Calculated properties

Crystal, Space group, Case, Theory, Remark, Result, experimental value
CN3Nb2Ta2, No. 6, -, r²SCAN, -, formation energy -1.1 eV per atom, -
BTe, No. 42, with the lattice vectors of BSe, r²SCAN+D4, -, density of states within about 0.2 eV of the Fermi level 0.087 states/eV per atom, -
YZn6Zr, No. 187, -, r²SCAN, -, lattice constant a 6.029 Å; lattice constant c 4.330 Å; density 6.974 g/cm³; mean distance to the nearest neighbour 2.733 Å, -
LiO, No. 12, under 3 GPa, PBEsol, -, lattice constant a 5.548 Å; lattice constant b 3.456 Å; lattice constant c 3.847 Å; density 2.244 g/cm³; mean distance to the nearest neighbour 1.716 Å; shortest distance from Li to its first shell of neighbours 1.929 Å, LiO (P63/mmc) at ambient pressure: density 2.26 g/cm³
RbCaAt3, P63/mmc, -, DD-r²SCANH, -, calculated band gap 4.5 eV, -
BaBrClH, No. 6, -, r²SCAN, -, lattice constant a 5.330 Å; lattice constant b 5.378 Å; lattice constant c 7.586 Å; density 3.875 g/cm³; mean distance to the nearest neighbour 2.513 Å; β of the conventional cell 90.77 °, -
Ca2O7V2, No. 12, -, PBEsol, -, lowest optical phonon at the zone centre (negative if imaginary) 117.7 cm⁻¹; mean electronic relative permittivity 3.772; mean lattice thermal conductivity at 300 K 3.784 W/(m K); mean lattice thermal conductivity at 300 K with a single isotope of each element 3.792 W/(m K); long-wavelength refractive index (mean over directions) 1.942, -
GeSSeSn, No. 160, +3% isotropic strain within the (0001) plane, MS0, -, "energy relative to the unstrained cell 11.30 meV/atom; mean in-plane stress, positive in tension 2.358 GPa", -
CdCo3O4, No. 166, -, PET-OMat-S (machine-learned potential), not the ground state, bulk modulus 149 GPa, -
VCrNi8, P4/m, +1.2% biaxial strain in the (001) plane, HSE06, -, "density of states within about 0.2 eV of the Fermi level 0.526 states/eV per atom; energy relative to the unstrained cell 1.426 meV/atom; mean in-plane stress, positive in tension 2.074 GPa", -
Ag5Al, No. 123, under 3 GPa, WC, without LO-TO splitting, highest zone-center phonon 272 cm⁻¹, -
Al3Rh2, No. 164, with the lattice vectors of Pt2Al3, r²SCAN, -, density of states within about 0.2 eV of the Fermi level 0.567 states/eV per atom, -
Hg3Pt2Sr, No. 191, -, MS-B86bl, -, density of states within about 0.2 eV of the Fermi level 0.392 states/eV per atom, -
MnO6SnSr2, No. 87, -2.4% isotropic strain within the (001) plane, LDA+U, -, largest spin moment on one atom 2.808 μB, -
MoNb4Si, No. 65, -, HSE06, -, calculated band gap 0.0 eV, -
PdScSn, No. 186, -, PBEsol, -, bulk modulus 97 GPa, -
B2NP, No. 122, -, PBEsol, -, elastic constant C13 125.5 GPa; elastic constant C33 462.1 GPa; elastic constant C44 258.0 GPa; Poisson's ratio (Hill average) 0.146; Vickers hardness (empirical estimate) 33.96 GPa; longitudinal speed of sound in a polycrystal 12.91 km/s, -
AsGa2In2Sb3, No. 156, -, PBEsol, without LO-TO splitting, highest zone-center phonon 213 cm⁻¹, -
Cu4NbRu, No. 216, -, r²SCAN, -, density of states within about 0.2 eV of the Fermi level 0.564 states/eV per atom, -
As2Ga5In3N6, No. 156, -, r²SCAN-L, -, density of states within about 0.4 eV of the Fermi level 0.105 states/eV per atom, -
K2Na2SeTe, P4mm, -, r²SCAN+D3(BJ), -, electron effective mass 0.26 electron masses, -
BCuPt2, No. 164, with the lattice vectors of Pt2AgB, HSE12s, doubtful: it relaxed to a cell whose proportions differ from the given one's by over 8%, density of states within about 0.2 eV of the Fermi level 0.223 states/eV per atom; mean Fermi velocity 7.673 10⁵ m/s, -
Ag4Br3I, No. 221, -, HSE06, -, calculated band gap 1.8 eV, "AgBr0.75I0.25 (alloy, Fm-3m): band gap 2.45 eV (4.2 K, analysis of the indirect optical absorption edge)"
LaBi2O4Br, P4/mmm, -, r²SCAN+D3(BJ)-ATM, -, lowest optical phonon at the zone centre (negative if imaginary) 54.30 cm⁻¹; mean electronic relative permittivity 5.505; long-wavelength refractive index (mean over directions) 2.346; birefringence (extraordinary less ordinary index) -0.208, -
Cu2InGaSe4, I-4, -, HSE06, -, formation energy -0.6 eV per atom, -
TaPt3, Fmmm, -, PET-OMat-S (machine-learned potential), -, volume 16 Å³ per atom, TaPt3 (Pmmn): volume 15.39 Å³/atom (diffraction)
CoSc2, No. 140, -, LDA, -, volume 17 Å³ per atom, volume 19.04 Å³/atom (diffraction)
CoLaO6Po, No. 149, +4.5% biaxial (0001) strain at constant perpendicular cell length, PBEsol, -, lowest optical phonon at the zone centre (negative if imaginary) 92.92 cm⁻¹, -
AlH5K2, No. 123, -, r²SCANh, -, calculated band gap 3.3 eV, -
SnPb3Se2Te2, Fmm2, -, r²SCAN, -, density 7.366 g/cm³; mean distance to the nearest neighbour 3.007 Å; lattice constant a 8.943 Å; lattice constant b 12.65 Å; lattice constant c 9.196 Å; mean distance from Pb to its 6 nearest neighbours 3.202 Å, -
MgO6Sn2Zn, No. 146, -, HSE06, -, formation energy -1.8 eV per atom, -
IrPt3, No. 47, -, HSE06, doubtful: it includes the strain energy of another functional's geometry, formation energy 0.0 eV per atom, -